Calculated properties

r²SCAN+rVV10 run on YAuO2 in P63/mmc finished: heat of formation = -2.46 eV atom⁻¹
PBEsol run on Ca3AgAl5 in P-3m1 finished: heat of formation = -0.35 eV atom⁻¹
r²SCAN+D4 run on α-LiAlO2 in R-3m finished: heat of formation = -3.01 eV atom⁻¹ [experimental value: LiAlO2 (P41212): formation enthalpy -1190 kJ/mol, or -3.08 eV/atom (298 K, Kubaschewski's thermochemical tables)]
r2SCAN run on CaPb2F6 in I4/mmm finished: heat of formation = -3.10 eV atom⁻¹
rev-vdW-DF2 run on GaGe2Br4F3 in P-6m2 finished: heat of formation = -1.22 eV atom⁻¹
r2SCAN run on Mo2B7 in No. 164 finished: heat of formation = -0.28 eV atom⁻¹
r2SCAN run on Zn14I2O21 in No. 162 finished: heat of formation = -1.17 eV atom⁻¹
PBEsol run on SrAu2 in No. 191 finished: heat of formation = -0.67 eV atom⁻¹
PBEsol run on Li3CaCu2 in No. 191 finished: heat of formation = 0.03 eV atom⁻¹
r²SCAN+rVV10 run on Li5Al6H2F2 in No. 166 finished: heat of formation = -0.97 eV atom⁻¹
r2SCAN run on Pa2CN in No. 123 finished: heat of formation = -1.20 eV atom⁻¹
r2SCAN run on Cs2NaSbF6 in No. 160 finished: heat of formation = -2.69 eV atom⁻¹
r²SCAN+rVV10 run on VOBr in P4/mmm finished: heat of formation = -1.64 eV atom⁻¹
r2SCAN run on RaPtO2 in No. 63 finished: heat of formation = -1.70 eV atom⁻¹
PBEsol run on BaMg(CO3)2 in R-3 finished: heat of formation = -2.23 eV atom⁻¹ [experimental value: BaMg(CO3)2 (R-3c): formation enthalpy -2351 kJ/mol (298.15 K, temperature dependence of the solubility product)]
r²SCAN+U run on CaNiO2 in Fd-3m finished: heat of formation = -2.20 eV atom⁻¹
r2SCAN run on Cs3KLi2Ga2F12 in P-4m2 finished: heat of formation = -3.05 eV atom⁻¹
HSE06 run on K2LiYF6 in No. 225 finished: heat of formation = -3.46 eV atom⁻¹
r²SCAN+rVV10 run on BaSrTa2O7 in No. 71 finished: heat of formation = -3.38 eV atom⁻¹
r²SCAN+rVV10 run on Mn2SeS in R-3m finished: heat of formation = -0.99 eV atom⁻¹
r2SCAN run on PdGaGe in F-43m finished: heat of formation = -0.32 eV atom⁻¹
PBEsol run on LiPd4InSi in P4/mmm finished: heat of formation = -0.64 eV atom⁻¹
r2SCAN run on Bi(C2O4)F in No. 12 finished: heat of formation = -1.44 eV atom⁻¹
r²SCAN+rVV10 run on BiF3 (bismuth trifluoride) in No. 164 finished: heat of formation = -2.58 eV atom⁻¹ [experimental value: BiF3 (phase not stated): formation enthalpy -211 kcal/mol (298 K)]
r²SCAN+rVV10 run on K2SiTe3 in P-1 finished: heat of formation = -0.77 eV atom⁻¹
r2SCAN run on Ti3Mo2Si3B in P63/mcm finished: heat of formation = -0.74 eV atom⁻¹
r2SCAN run on Ta3AsTe3 in No. 176 finished: heat of formation = -0.45 eV atom⁻¹
r²SCAN+rVV10 run on KRu2P2 in No. 139 finished: heat of formation = -0.71 eV atom⁻¹
r²SCAN+rVV10 run on LuSCl in No. 59 finished: heat of formation = -2.47 eV atom⁻¹
vdW-DF-cx run on Sr2Cu3O5 in Immm finished: heat of formation = -1.54 eV atom⁻¹
r2SCAN run on L12 PdPt3 finished: heat of formation = -0.03 eV atom⁻¹
r2SCAN run on Rb2K2BeAs2 in No. 166 finished: heat of formation = -0.54 eV atom⁻¹